Calculated properties

Ca1 O6 Sc2 Ti1 (space group R3, No. 146) was studied in PBEsol, where its average volume per atom equals 11.7 Å³ per atom.
Ca1 F6 La1 Na1 (space group P3, No. 143) was studied in vdW-DF3-opt1, where its average volume per atom equals 13.1 Å³ per atom.
Within rVV10, Ge1 Sc2 Se4 (space group R3m, No. 160) is found to have an average volume per atom of 25.1 Å³ per atom.
V8Pd (space group I4/mmm) (at 4.5 GPa) was studied in HSE06, where its average volume per atom equals 12.9 Å³ per atom.
Within PBEsol, Al1 Ca1 Ga3 (space group I4mm, No. 107) (at 2 GPa) is found to have an average volume per atom of 19.3 Å³ per atom.
Ba3 Mo1 O6 (space group C2/m, No. 12) was studied in HSE06, where its average volume per atom equals 16.7 Å³ per atom.
In1 N1 Sc2 (space group R-3m, No. 166) was studied in r2SCAN, where its average volume per atom equals 17.1 Å³ per atom.
Au1 Cu1 Ga1 In1 Se3 Te1 (space group P1, No. 1) was studied in PET-OMat-S (machine-learned potential), where its average volume per atom equals 26.9 Å³ per atom.
Within PET-OMat-S (machine-learned potential), Li4CuNBrCl (space group Imm2) is found to have an average volume per atom of 16.7 Å³ per atom.
Au1 Ga1 O3 (space group Cmmm, No. 65) was studied in PBEsol, where its average volume per atom equals 11.5 Å³ per atom.
Ag1 Nb1 Ti1 W1 (space group Pmmm, No. 47) was studied in AM05, where its average volume per atom equals 16.3 Å³ per atom.
Mg3 S1 Te3 Zn1 (space group R3m, No. 160) was studied in TM, where its average volume per atom equals 28.9 Å³ per atom.
Ac1 Na1 Te2 (space group P6₃/mmc, No. 194) was studied in PET-MAD-S 1.6 (machine-learned potential), where its average volume per atom equals 37.2 Å³ per atom.
antifluorite rubidium selenide (space group Fm-3m, No. 225) was studied in mBEEF, where its average volume per atom equals 44.2 Å³ per atom. In the lab, it shows a volume of 42.97 Å³/atom (diffraction).
Within LDA, Ge1 Si4 Sn1 (space group I-4m2, No. 119) ((001)-plane biaxial strain: -1.5%) is found to have an average volume per atom of 21.7 Å³ per atom.
Ba1 O6 Sr1 Te2 (space group R-3, No. 148) was studied in PBEsol, where its average volume per atom equals 19.0 Å³ per atom.
Within vdW-DF3-opt1, N1 Zn1 Zr2 (space group Cmcm, No. 63) is found to have an average volume per atom of 15.3 Å³ per atom.
Within PET-OMat-S (machine-learned potential), Co4 Ni1 (space group Immm, No. 71) ((100)-plane biaxial strain: +1.2%) is found to have an average volume per atom of 11.0 Å³ per atom.
Within HSE06, BeZnGe2As4 (space group I-4) (+0.5% uniaxial strain along [110]) is found to have an average volume per atom of 21.3 Å³ per atom.
Within PET-OMAD-S (machine-learned potential), AlCu3 (space group Pmmm) is found to have an average volume per atom of 12.1 Å³ per atom.
antiperovskite Mn3AgN (space group Pm-3m) was studied in BEEF-vdW (remark: not the ground state), where its average volume per atom equals 13.1 Å³ per atom. Experiment gives it a volume of 12.99 Å³/atom (diffraction).
Within r2SCAN+rVV10, hP12-tungsten diboride is found to have an average volume per atom of 9.1 Å³ per atom. Experiment gives WB2 (P63/mmc) a volume of 8.91 Å³/atom (diffraction).
t-selenium (at 4 GPa) was studied in r2SCAN+rVV10, where its average volume per atom equals 23.1 Å³ per atom. In experiments on Se (P3221) at ambient pressure, the volume is 27.10 Å³/atom (diffraction).
Within OFR2, Ba1 P2 Zr1 (space group R-3m, No. 166) is found to have an average volume per atom of 24.3 Å³ per atom.